Formula; Space group; Functional; Volume [Å³ per atom]; observed
L12 HfPt3; Pm-3m; r²SCAN; 16.1; HfPt3 (P63/mmc): volume = 15.83 Å³/atom (diffraction)